Experiment gives NaO6Si2V (C2/c) a volume of 10.67 Å³/atom (diffraction). Calculations on NaO$_6$Si$_2$V pyroxene with r2SCAN+rVV10 yield a volume of 10.6 A^3/atom.
Calculations on Eu6Pb2NF (Fm-3m) with r2SCAN yield a formation energy of -1.36 eV atom⁻¹.
Calculations on F$_6$SiV (Fm$\bar{3}$m) with r2SCAN yield a net magnetization of 0.00 Bohr magnetons per atom.
With r2SCAN+rVV10, we obtain for orthorhombic Cs$_{2}$AuOBr (C222$_{1}$, #20) a formation energy of -1.31 eV atom⁻¹.
With r2SCAN+rVV10, we obtain for Br$_2$I$_4$PdTl$_2$ (P2$_1$/c) a formation energy of -0.50 eV atom⁻¹.
With r2SCAN, we obtain for BeSi$_3$Y$_2$ (P6/mmm) a modulus of rigidity of 78.2 GPa and a Young's modulus (Y) of 186 GPa.
Calculations on Ta$_2$V$_6$Zr (P$\bar{3}$m1) with PBE yield a calculated band gap of 0.00 eV.
With PBE, we obtain for CsGdO$_5$Rb$_6$ (R3) a volume of 28.5 A^3/atom.
Calculations on LaMg3N3 (P-31m) with r2SCAN yield a density ρ of 4.11 g/cc, a formation energy with respect to competing phases of 204 meV/atom and a cohesive energy E$_c$ of 4.24 eV atom⁻¹.
Calculations on vacancy-ordered double perovskite Br$_6$K$_2$Sn (Fm$\bar{3}$m) with r2SCAN yield a volume of 33.5 A^3/atom.
When CaC2 (I4/mmm) is measured, the density is 2.22 g/cm³ (C11 tetragonal). With r2SCAN+rVV10, we obtain for CaC2 (I4/mmm) a density ρ of 2.26 g/cc, a formation energy with respect to competing phases of 109 meV/atom and a cohesive energy E$_c$ of 6.02 eV atom⁻¹.
Calculations on Br$_2$NbSe$_2$ (C2/m) with r2SCAN+D4 yield a density ρ of 5.20 g/cc and a formation energy with respect to competing phases of -15 meV/atom.